Simulation summary

According to r²SCAN+rVV10, Ge3N4 (P31c) has a calculated largest energy gap near the Fermi level of 2.327 eV and a calculated energy gap between occupied and unoccupied states of 2.327 eV. According to PW91, the GaInNAs(112̄0) surface (R3m, #160) (film 7.4 angstroms in thickness) (remark: doubtful: the cell's symmetry or starting geometry may have kept it from a lower structure) has an EA of 4.4 eV. At the PET-MAD-S 1.6 (machine-learned potential) level, Cu₂GeSe₃ (copper germanium selenide) (Cc, #9) shows an E_form of -0.3 eV atom⁻¹. Experimentally, it has a formation enthalpy of -173.9 kJ/mol (powder, 298 K, EMF with a solid Cu+ electrolyte). At the HSE06@PBE level, CaMgF4 (P4/mmm) shows a calculated largest energy gap near the Fermi level of 8.338 eV and a calculated energy gap between occupied and unoccupied states of 8.338 eV. At the PBE level, the NbTiN₂(112̄0) surface (P6̄m2, #187) (film 8.7 angstroms in thickness) shows a vacuum work function of 3.9 eV. According to PBE, the ordered Sc₀.₅Ga₀.₅N(112̄0) surface (P3m1, #156) (film 10.1 angstroms in thickness) has an EA of 2.0 eV. At the PBE+D3(BJ) level, the ordered In₀.₂₅Ga₀.₇₅P(010) surface (Cm, #8) (film 7.8 angstroms in thickness) (remark: doubtful: it includes the strain energy of another functional's geometry) shows a surface energy per unit area of 0.9 J m⁻². According to PBEsol+D3, a sheet of rhombohedral Bi2Se3 (R-3m) (2 layers) has a calculated VBM–CBM gap of 0.6 eV. In the lab, Bi2Se3 (tetradymite-type, 6 quintuple layers, R-3m) shows an optical gap of 0.5 eV (few layers, film, 6 layers, optical absorption). According to LDA, S substituting for P (site 2 of 3) in Al4P3Sb (P1) (1 in 12) has a calculated largest energy gap near the Fermi level of 0.680 eV and a calculated energy gap between occupied and unoccupied states of 0.000 eV. According to r²SCAN, a neutral vacant O site (site 1 of 2) in ordered Mg₀.₅Zn₀.₅O (Pmc2₁, #26) (32-atom host supercell) has an average nearest-neighbor outward relaxation at the defect site of -0.088 Å and a displacement d_max of the most displaced host atom of 0.263 Å. At the PBEsol level, a Ge-on-Ga substitution in GaZr₂ (I4/mcm, #140) (x_Ge = 12.5%) shows an electronic DOS in a window of about ±0.4 eV centered on the Fermi energy of 0.917 states/eV per atom. According to PBE, a neutral vacant Te site (next to 3 As) in Ge₂As₂Te₅ (P3̄m1, #164) (36-atom supercell, referenced to the pure elements) (remark: doubtful: it includes the strain energy of another functional's geometry) has a formation energy of 1.5 eV. At the PBE level, the InSc₅N₆(100) surface (C2/m, #12) (film 9.5 angstroms in thickness) shows an EA of 2.6 eV. According to PBEsol, a neutral vacant Ni site (site 2 of 2) in NiP₂O₆ (nickel metaphosphate) (C2/c, #15) (36-atom host supercell) has a net magnetic moment of the simulation cell (spin only) of 5.999 μB and a highest spin moment of any atom of 1.805 μB. According to PBEsol, L10 AuCu (P4/mmm) has an electronic DOS in a window of about ±0.2 eV centered on the Fermi energy of 0.308 states/eV per atom and a ⟨v_F⟩ of 10.85 10⁵ m/s. At the PBE level, the ilmenite-type magnesium metastannate(112̄0) surface (R3̄, #148) (film 7.9 angstroms in thickness) (remark: doubtful: it includes the strain energy of another functional's geometry) shows a surface energy per unit area of 1.6 J m⁻². According to r²SCAN, the (100) surface of Tl2AlInSe4 (I-42m) (12.0 Å film) has an average nearest-neighbor distance of 2.664 Å, a distance between the top and bottom atomic planes of the slab of 10.74 Å and a shortest interatomic distance of 2.400 Å. According to r²SCAN+rVV10, the GaNiPdAs(100) surface (Pmn2₁, #31) (film 5.2 angstroms in thickness) has a vacuum work function of 4.6 eV. At the PBEsol level, In₂Sc₃YP₂N₄ (C2/m, #12) shows a mass per unit volume of 5.322 g/cc, an average nearest-neighbor distance of 2.285 Å, a cell length a of 10.92 Å, a unit-cell edge length b of 5.220 Å, a unit cell dimension c of 6.559 Å and a conventional-cell β of 107.5 degrees. According to PET-MAD-S 1.6 (machine-learned potential), Ga2Al3P3As2 (Imm2) has an average volume per atom of 21 Å3/atom. According to PBE, the Al₄ZnPd(100) surface (I422, #97) (film 12.4 angstroms in thickness) has a surface energy per unit area of 1.0 J m⁻². At the MS2 level, NbSSe (P6₃mc, #186) shows an electronic DOS in a window of about ±0.2 eV centered on the Fermi energy of 0.880 states/eV per atom. At the PBE+D3(BJ) level, a sheet of In2TeSe (R3m) (1 layer) (remark: doubtful) shows an ionization potential of 5.3 eV. According to PBEsol+SOC, the (10-11) surface of trigonal Te (P3121) (9.5 Å film) has an EA of 4.5 eV. When Te (hexagonal, P3121) is measured, the electron affinity is 4.44 eV.